With DFT (PBE), we obtain for Sc2Hf5O13 (C2/m) an atomic volume of 14.1 Å³ per atom. Calculations on orthorhombic FeGeP2 (Pna21) with r2SCAN meta-GGA yield a largest site-resolved magnetic moment of 2.85 μB, a saturation magnetisation μ_0M_s of 0.00 T and an energy change from FM to the most stable non-FM ordering of -280.5 meV per magnetic atom. With r2SCAN meta-GGA, we obtain for orthorhombic VFe2B2 (Pmmn) (remark: the magnetic order is undecided) a largest site-resolved magnetic moment of 2.84 μB, a saturation magnetisation μ_0M_s of 1.26 T, an abs((N_↑ − N_↓)/(N_↑ + N_↓)) at EF of 5 % and an energy change from FM to the most stable non-FM ordering of 2 meV per magnetic atom. Calculations on Li3P7 (R3c) with HSE06 hybrid DFT yield a computed band-gap energy of 3.06 eV. Calculations on monoclinic KCo3O6 (C2/m) with r2SCAN meta-GGA yield a crystal density of 4.03 g/cc and an energy of cohesion of 4.59 eV/atom. Calculations on InCl (Fm-3m) with r²SCAN+rVV10 yield a total magnetic moment per atom of 0.00 μB per atom. With HSE06 hybrid DFT, we obtain for LiAg2PS4 (I-42m) a computed band-gap energy of 1.20 eV. With DFT (PBE), we obtain for cubic BaEuCd2 (Fm-3m) an atomic volume of 34.6 Å³ per atom. With r2SCAN meta-GGA, we obtain for Na2ZnP2O7 (P42/mnm) a formation energy of -2.33 eV/atom. Calculations on orthorhombic EuRhPt (Imma) with r2SCAN meta-GGA yield a total magnetic moment per atom of 2.23 μB per atom. With r2SCAN meta-GGA, we obtain for tetragonal SmZn2Ga2 (I4/mmm) a formation energy of -0.57 eV/atom. Calculations on Ag2CuPS4 (Pmn21) with r2SCAN meta-GGA yield a r2SCAN high-frequency relative permittivity of 7.34. Calculations on Sr2Pb2SmCu3O8 (P4/mmm) with a test of r²SCAN's magnetic order (no splitting calculated) yield a HSE06 mean altermagnetic band splitting of 0.000 eV. With r2SCAN meta-GGA, we obtain for EuPtSi (Pnma) a computed band-gap energy of 0.00 eV. Calculations on tetragonal Th3PaO8 (P4/mmm) with r2SCAN meta-GGA yield a formation energy of -4.09 eV/atom. As measured, LiIrB (Fddd) has a volume of 12.21 Å³/atom (diffraction). Calculations on orthorhombic LiIrB (Pnma) with r2SCAN meta-GGA yield an atomic volume of 11.2 Å³ per atom. With r²SCAN+U, we obtain for monoclinic ordered MnBr0.5Cl1.5 (P21) a maximum altermagnetic spin splitting of 0.36 eV, a mean altermagnetic band splitting of 0.071 eV and an energy by which the lowest altermagnetic ordering is favored over its best non-AM competitor of 7.6 meV per magnetic atom. With r²SCAN+U, we obtain for orthorhombic NiInF4 (Amm2) a crystal density of 4.72 g/cc and an E_hull (compound itself excluded from the hull) of 163 meV per atom. With r2SCAN meta-GGA, we obtain for tetragonal UZr2O6 (P42/nmc) an atomic volume of 11.8 Å³ per atom. Experimentally, Cs2CdI4 (P21/m) has a volume of 48.51 Å³/atom (diffraction). Calculations on tetragonal Cs2CdI4 (I-42d) with r²SCAN+rVV10 yield an atomic volume of 52.6 Å³ per atom. In experiments on BaGe2S5 (Fd-3m), the volume is 25.84 Å³/atom (diffraction). With HSEsol, we obtain for BaGe2S5 (Cm) an atomic volume of 23.9 Å³ per atom. With r2SCAN meta-GGA, we obtain for monoclinic SrCaMnN3 (Cc) an atomic volume of 15.2 Å³ per atom. Calculations on monoclinic Ba9P4Br6 (C2/m) with r2SCAN meta-GGA yield a total magnetic moment per atom of 0.00 μB per atom. Calculations on triclinic CuSnF6 (P-1) with r2SCAN meta-GGA yield a largest site-resolved magnetic moment of 0.80 μB, a saturation magnetisation μ_0M_s of 0.00 T and an energy change from FM to the most stable non-FM ordering of -1 meV per magnetic atom. Calculations on Nd2CuO4-type La2PdO4 with r²SCAN+rVV10 yield a total magnetic moment per atom of 0.00 μB per atom. Calculations on rhombohedral MnZrBr6 (R-3) with r²SCAN+U+rVV10 yield a total magnetic moment per atom of 0.00 μB per atom. With r2SCAN meta-GGA, we obtain for cubic FeRhPtCu (F-43m) a crystal density of 13.02 g/cc, an energy of cohesion of 5.15 eV/atom and a density of states at the Fermi energy of 0.273 per eV per atom. Calculations on tetragonal Cu4SnS5 (I-4) with r2SCAN meta-GGA yield a formation energy of -0.41 eV/atom. When K2O (Fm-3m) is measured, the density is 2.32 g/cm³ (CaF2 type) and the cohesive energy is 2.73 eV per atom. Calculations on antifluorite K2O with r²SCAN+rVV10 yield a crystal density of 2.48 g/cc and an energy of cohesion of 2.78 eV/atom. Calculations on cubic YbHO (F-43m) with r²SCAN+rVV10 yield an atomic volume of 11.3 Å³ per atom. Calculations on PtSe (P42/mmc) with r²SCAN+rVV10 yield a shear modulus of elasticity of 23 GPa and a Young's modulus of 66 GPa. Calculations on AgZn2InS4 (Pmn21) with HSE06 hybrid DFT yield a formation energy of -0.75 eV/atom.